## AuTi3 [I4/mmm, #139]
rev-vdW-DF2 results
volume per atom: 16.5 A^3/atom
experiment: AuTi3 (Pm-3m): volume 17.83 Å³/atom (diffraction)

## SnAlY6C2 [Fm-3m, #225]
MACE-MPA-0 (machine-learned potential) results
volume per atom: 23.2 A^3/atom

## coloradoite (HgTe), biaxially strained by -2.4% in the (001) plane
GGA-PBEsol results
volume per atom: 34.1 A^3/atom
experiment: unstrained HgTe (F-43m): volume 33.70 Å³/atom (diffraction)

## ordered Ga0.25Al0.75N [R3m, #160]
BEEF-vdW results
volume per atom: 11.0 A^3/atom

## Al3PtTa2 [R-3m, #166]
EAM (force field) results
remark: doubtful: it relaxed to a cell whose proportions differ from the given one's by over 8%
volume per atom: 16.9 A^3/atom

## Ba4AsBr5 [Immm, #71]
PET-OMat-S (machine-learned potential) results
volume per atom: 41.9 A^3/atom

## ZrMgBaSe4 [P4/nbm, #125], biaxially strained by +2.4% in the (001) plane
r²SCAN results
volume per atom: 33.9 A^3/atom

## ordered Sb2Te2Se0.5S0.5 [P2/m, #10]
HSE06+D3(BJ) results
volume per atom: 28.2 A^3/atom

## ordered Zr0.5Ti0.5PtCuIn [P-4m2, #115]
HSE results
volume per atom: 16.5 A^3/atom

## TiCrSi3C5 [P3m1, #156], biaxially strained by +1% in the (0001) plane
N12 results
volume per atom: 10.8 A^3/atom

## TaMnRh2 [P4/mmm]
GGA-PBEsol results
volume per atom: 13.9 A^3/atom

## Al2In5AsSb6 [R3m, #160]
HSE results
volume per atom: 32.4 A^3/atom